DFT results

- CuScB (Cmcm): LDA (remark: doubtful: it includes the strain energy of another functional's geometry) E_form -0.50 eV per atom
- gallium antimonide (GaSb) (I-4m2), (100)-oriented surface, 5.5-Å-thick slab: r2SCAN calculated band gap 0.00 eV; vs measured: bulk GaSb (zincblende, F-43m): band gap 0.81 eV (4 K)
- Al3RhCa2 (R-3m), Ta substituting for Ca, 1-in-8 replacement: BEEF-vdW (remark: doubtful: it includes the strain energy of another functional's geometry) energy of substitution 1.25 eV
- LaGe5 (Immm), neutral Ge vacancy defect (10-fold site), 24-site supercell, μ_Ge at the Ge-rich limit: r2SCAN formation enthalpy -0.40 eV
- Mg4Ga2N (I41/amd), (110) surface, 6.0 Å film: LDA N(E) within ~0.2 eV of EF 0.325 states/eV per atom
- TiSc4As5 (I4/m), neutral Sc vacancy defect, 40-atom simulation cell, with respect to the elemental phases: HSE06 (remark: doubtful: it includes the strain energy of another functional's geometry) formation enthalpy 4.24 eV
- Ti2TaAl9 (Fmmm), neutral Ti vacancy, 36-atom cell, from the pure elements: HSE06 (remark: doubtful: it includes the strain energy of another functional's geometry) formation enthalpy 2.40 eV
- GaSc3O (Cmcm), (110)-oriented surface, 12.7-Å-thick slab: r2SCAN work function 3.09 eV